SnGeSSe in Pmc2₁ by rev-vdW-DF2 → lattice parameter along the a axis 3.953 angstrom, lattice constant b 4.330 angstrom, c lattice constant 11.19 angstrom, density 5.240 g cm⁻³, nearest-neighbor distance averaged over all atoms 2.530 angstrom, min. Sn–1NN distance 2.695 angstrom
HfZr₃O₈ in P-4m2, -1% [110] uniaxial strain by GGA-PBEsol → lattice parameter along the a axis 3.565 angstrom, c lattice constant 10.35 angstrom, density 7.327 g cm⁻³, nearest-neighbor distance averaged over all atoms 2.068 angstrom, min. Zr–1NN distance 2.071 angstrom, longest center-to-vertex distance in the Zr coordination polyhedron 2.071 angstrom
TmMn₅Ga₇ in Imm2 by GGA-PBE → lattice parameter along the a axis 5.154 angstrom, lattice constant b 8.644 angstrom, c lattice constant 8.689 angstrom
Ba₃HfSn₂O₉ in P4/mmm, (001) biaxial strain, ε = -3% by r²SCAN → lattice parameter along the a axis 4.026 angstrom, c lattice constant 12.64 angstrom, density 7.876 g cm⁻³, nearest-neighbor distance averaged over all atoms 2.198 angstrom, min. Ba–1NN distance 2.847 angstrom, longest center-to-vertex distance in the Ba coordination polyhedron 2.925 angstrom
Sc₂InAl₂N₅ in Immm, P = 1.5 GPa by GGA-PBEsol → lattice parameter along the a axis 3.082 angstrom, lattice constant b 4.410 angstrom, c lattice constant 15.31 angstrom, density 5.247 g cm⁻³, nearest-neighbor distance averaged over all atoms 2.115 angstrom, min. N–1NN distance 2.070 angstrom
Y₂SSe₂ in P-6m2, (0001) biaxial strain, ε = +1% by GGA-PBEsol → lattice parameter along the a axis 4.368 angstrom, c lattice constant 8.922 angstrom, density 4.143 g cm⁻³, nearest-neighbor distance averaged over all atoms 2.751 angstrom, min. Y–1NN distance 2.522 angstrom, longest center-to-vertex distance in the Y coordination polyhedron 2.985 angstrom
hexagonal lanthanum sesquioxide in P-3m1, (0001) biaxial strain, ε = -1% by GGA-PBEsol → lattice parameter along the a axis 3.866 angstrom, c lattice constant 6.114 angstrom, density 6.838 g cm⁻³, nearest-neighbor distance averaged over all atoms 2.403 angstrom, min. O–1NN distance 2.331 angstrom, longest center-to-vertex distance in the O coordination polyhedron 2.690 angstrom [experiment: unstrained La2O3 (P-3m1): a = 3.93, c = 6.12 Å (powder X-ray diffraction), density 6.51 g/cm³ (theoretical full density)]
SrHfCu₂Sb₄ in P4mm, P = 6 GPa by GGA-PBE → lattice parameter along the a axis 4.223 angstrom, c lattice constant 9.706 angstrom, density 8.447 g cm⁻³, nearest-neighbor distance averaged over all atoms 2.832 angstrom, min. Cu–1NN distance 2.602 angstrom, longest center-to-vertex distance in the Cu coordination polyhedron 2.636 angstrom
Ag2CdSn in P3m1 by GGA-PBE → lattice parameter along the a axis 3.192 angstrom, c lattice constant 9.775 angstrom, density 8.604 g cm⁻³, nearest-neighbor distance averaged over all atoms 2.952 angstrom, min. Sn–1NN distance 3.081 angstrom, longest center-to-vertex distance in the Sn coordination polyhedron 3.330 angstrom
Ge₂SbAsTe₅ in P3m1 by rev-vdW-DF2 → lattice parameter along the a axis 4.213 angstrom, c lattice constant 16.86 angstrom, density 6.280 g cm⁻³, nearest-neighbor distance averaged over all atoms 2.959 angstrom
tetragonal perovskite monostrontium ruthenate in I4/mcm by GGA-PBEsol → lattice parameter along the a axis 5.489 angstrom, c lattice constant 7.911 angstrom, density 6.597 g cm⁻³, nearest-neighbor distance averaged over all atoms 2.086 angstrom [experiment: SrRuO3 (orthorhombic perovskite, Pnma): density 6518 kg/m³]
EuCu₁₀P₄ in C2/m by PBE+U → lattice parameter along the a axis 23.21 angstrom, lattice constant b 3.843 angstrom, c lattice constant 9.569 angstrom, lattice parameter β (conventional cell) 94.00 deg